Calculated properties

At the LDA level, Co5N8 (F-43m, #216) shows a net magnetization of 0.03 μ_B/atom.

At the SevenNet-0 (machine-learned potential) level, Cd3Se4Zn (P-43m, #215) shows a Hill-averaged shear modulus G_H of 13.49 GPa, an isotropic Young's modulus in the Voigt–Reuss–Hill (VRH) scheme of 36.89 GPa, a c11 of 57.23 GPa, a c12 of 40.78 GPa, a c44 of 18.81 GPa and a ν_H of 0.367.

At the HSE06@PBE level, GaO4P (I-4, #82) shows a theoretical minimum vertical band gap of 7.037 eV. Experiment gives GaO4P (P3121) a band gap of 7.1 eV.

According to r2SCAN, AsB3O6 (C2, #5) (under uniaxial strain of +3% in the [001] direction) has a volume of 11.0 A^3/atom.